Compound  Space group  Case  lab value  Functional  Remark  Result
triclinic ZrSn₄O₁₀  P1̄, no. 2  -  -  DFT (r2SCAN)  -  volume 12.3 Å³/atom
trigonal Cs₂Mg₃SnP₄  P3̄m1, no. 164  -  -  r2SCAN+rVV10  -  density 3.51 g/cm³; cohesive energy 3.16 eV/atom
cubic Co₂₈Al  I4̄3m, no. 217  -  -  DFT (r2SCAN)  -  volume 10.9 Å³/atom
tetragonal AgCuAl₂S₄  I4̄, no. 82  (101) facet  -  DFT (r2SCAN)  -  surface energy 0.54 J/m2
β-Ga2Se3  Cc  Be on Ga's site  -  the study of a defect (r2SCAN, against HSE06's band edges, with one trapped carrier's self-interaction removed)  -  defect's formation energy in mid-gap, under the growth that favours it 0.20 eV; defect's formation energy in mid-gap on its cheapest site, under the growth that favours it 0.20 eV
tetragonal GaAl₃Sb₄  I4̄2m, no. 121  -  -  hybrid DFT (HSE06)  -  computed least direct gap 1.65 eV
CuTaO3  C2/m  -  -  a search for hops corrected in HSE06 (with a learned potential, which alone relaxed some or all structures)  here with no correction for the supercell's size  migration barrier for O by vacancies along the easiest path, by HSE06 1.43 eV
monoclinic Ba₂Ti₃Ta₄O₁₈  P2₁/c, no. 14  -  -  DFT (r2SCAN)  -  density 6.92 g/cm³; energy above competing phases 1 meV/atom; cohesive energy 7.04 eV/atom
pyrochlore Y₂Mn₂O₇  -  -  -  hybrid DFT (HSE06)  -  computed least direct gap 2.76 eV; computed band gap with spin-orbit coupling 2.76 eV
monoclinic LiBaLuS₃  C2/m, no. 12  -  -  DFT (r2SCAN)  -  shear modulus 36 GPa; Young's modulus 89 GPa
orthorhombic Cd₅TeSe₄  Imm2, no. 44  -  -  r2SCAN+rVV10  -  formation energy -0.68 eV/atom
Ga3BN4  Cm  (11-1) surface  -  r2SCAN+rVV10  -  surface energy 1.63 J/m2
rhombohedral sodium bismuth disulfide (NaBiS₂)  R3̄m, no. 166  -  NaBiS2 (alloy, Fm-3m): band gap = 1.4 eV (nanostructure, optical absorption)  DD-RSH-CAM with spin-orbit coupling  -  computed band gap 1.71 eV
tetragonal TaCo₂B₂  I4/mmm, no. 139  (116) facet, non-spin-polarized  -  DFT (r2SCAN)  -  surface energy 3.29 J/m2
rhombohedral CeTh₃O₈  R3̄m, no. 166  (0001) facet  -  DFT (r2SCAN)  -  surface energy 0.93 J/m2
orthorhombic MgZr₈  Cmcm, no. 63  (201) facet  -  DFT (r2SCAN)  -  surface energy 1.79 J/m2